Computed values

crystal	space group	system	measured	method	remark	result
Y2ScAlO6	C2/m	-	-	CAM-B3LYP	-	volume 11.3 Å³/atom
Ti6RhCu	I4/mmm	-	-	WC	-	density of states within about 0.2 eV of the Fermi level 0.992 states/eV per atom
Pb₄H₆Cl₁₀Si₄	P1̄	4.5 GPa	-	r2SCAN+D3(BJ)	without LO-TO splitting	highest zone-center phonon frequency 1894 cm-1
Ca₂IrGaO₆	C2/m	-0.75% (010) biaxial strain	-	r2SCAN	-	longest distance from Ir to its first shell of neighbours 1.973 Å; strain normal to the (010) plane 0.706 %
Nb	Im-3m	-1.6% biaxial strain in the (110) plane	unstrained Nb (Im-3m): volume 18.07 Å³/atom (diffraction)	r2SCAN+rVV10	-	volume 17.8 Å³/atom
VSi₂C₃	Cmc2₁	Cmc21 ordering, 56% unlike pairs	-	optB86b-vdW	doubtful: it includes the strain energy of another functional's geometry	energy relative to the Cmc21 order with 44% unlike pairs 50.22 meV/atom
Y₂S₂Se	Immm	same cell size and shape as Bi₂S₂Se	-	PET-OMAD-S+D3(BJ) (machine-learned potential)	-	bulk modulus 38 GPa
NbIr₂Co	P4/mmm	-	-	PET-OMat-S (machine-learned potential)	without LO-TO splitting	highest zone-center phonon frequency 190 cm-1
Ag2GeO3	Imm2	-	-	SOGGA	doubtful: it includes the strain energy of another functional's geometry	formation energy -0.77 eV/atom
CoPd₅	P6̄m2	+1.6% (0001) biaxial strain	-	SevenNet-0 (machine-learned potential)	-	volume 15.2 Å³/atom
Hf₆CoGa₂	P6̄2m	12 GPa	-	r2SCAN	-	volume 17.5 Å³/atom
L12 FePd₃	-	-	ordered moment 2.72 μB (Cu3Au type, for Fe, ordered state)	TM	-	density of states within about 0.2 eV of the Fermi level 0.786 states/eV per atom; mean Fermi velocity 3.279 10⁵ m/s; spin polarisation near the Fermi level -48.89 %; largest spin moment on one atom 3.308 μB
Ni₆CoSi₇	P4/mmm	-1% (100) biaxial strain	-	r2SCAN+rVV10	-	density of states within about 0.4 eV of the Fermi level 0.329 states/eV per atom
Ta₄Mo₃	P6/mmm	-	-	PBEsol	without LO-TO splitting	highest zone-center phonon frequency 326 cm-1
Mg₂SnS₄	Fd3̄m	-	-	LAK	doubtful	hole mass (harmonic mean over directions) 0.512 m_e
Sr₂Cu₂Cr₂TeS₅	Pm	-	-	HSE06	-	formation energy -1.17 eV/atom